DFT results

With PBE, we obtain for PtNi3GeSi3 in Pm (+2% biaxial strain in the (001) plane) a near-Fermi-level density of states (DOS, window half-width ≈ 0.2 eV) of 0.277 states/eV per atom.

Calculations on monoclinic ScAlO<sub>3</sub> (scandium aluminate) in No. 8 (-1.2% uniaxial deformation along [001]) with PBEsol yield a cell volume per atom of 11 Å3/atom. Experimentally, unstrained ScAlO3 (Pnma) has a volume of 9.30 Å³/atom (283 K, diffraction).

With PBE+D3(BJ), we obtain for trigonal Mo4 S3 Se5 in No. 156 (ordered P3m1 structure with 10% unlike-atom pairs) a formation energy per atom of -0.8 eV atom⁻¹.

With revPBE+D3, we obtain for CdCl2-type magnesium dichloride a G<sub>H</sub> of 15.45 GPa, a Hill-averaged Young's modulus of 38.31 GPa, a C<sub>11</sub> of 71.79 GPa, a C<sub>12</sub> of 17.73 GPa and a C<sub>13</sub> of 9.42 GPa.